Lattice constant c: theory against experiment

### CeGa2 (P6/mmm)
| source | value | notes |
|---|---|---|
| PBEsol | 4.121 Å | calculated |
| expt. | 4.307 Å | AlB2 type |

### La7Ni3 (P63mc)
| source | value | notes |
|---|---|---|
| PBEsol | 6.32 Å | calculated |
| PBE | 6.486 Å | calculated |
| expt. | 6.468 Å | polycrystal, 295 K, powder X-ray diffraction |
| expt. | 6.475 Å | diffraction |

### Cd3Zr (P4/mmm)
| source | value | notes |
|---|---|---|
| r²SCAN | 8.319 Å | calculated |
| expt. | 4.307 Å | diffraction |

### hexagonal NdH3O3
| source | value | notes |
|---|---|---|
| PBEsol | 3.662 Å | calculated |
| expt. | 3.74 Å | Y(OH)3 type |

### LaRh2B2C (I4/mmm)
| source | value | notes |
|---|---|---|
| PBE | 10.34 Å | calculated |
| PBEsol | 10.27 Å | calculated |
| r²SCAN | 10.31 Å | calculated |
| expt. | 10.247 Å | polycrystal, powder X-ray diffraction |

### Zr5GaSn3 (P63/mcm)
| source | value | notes |
|---|---|---|
| r²SCAN | 5.889 Å | calculated |
| expt. | 5.879 Å | diffraction |

### PrPtSn (P-62m)
| source | value | notes |
|---|---|---|
| PBE | 4.169 Å | calculated |
| expt. | 4.126 Å | Guinier X-ray powder diffraction |

### UAuSn (P63/mmc)
| source | value | notes |
|---|---|---|
| PBEsol | 5.755 Å | calculated |
| expt. | 7.208 Å | CaIn2 type |

### NdCo12B6 (R-3m)
| source | value | notes |
|---|---|---|
| PBE | 7.431 Å | calculated |
| expt. | 7.475 Å | SrNi12B6 type, 298 K |

### NbAs (I41md)
| source | value | notes |
|---|---|---|
| r²SCAN | 11.77 Å | calculated |
| LDA | 11.54 Å | calculated |
| PBE | 11.75 Å | calculated |
| PBEsol | 11.59 Å | calculated |
| expt. | 11.671 Å | single crystal, 295 K, single-crystal X-ray diffraction |
| expt. | 11.68 Å | NbAs type |

### Ta6Zn7 (R-3m)
| source | value | notes |
|---|---|---|
| r²SCAN | 27.3 Å | calculated |
| expt. | 27.528 Å | cell quoted from ICSD entry 652935 |

### KNbSe2 (P63/mmc)
| source | value | notes |
|---|---|---|
| PBE | 16.35 Å | calculated |
| r²SCAN | 16.23 Å | calculated |
| expt. | 17.04 Å | diffraction |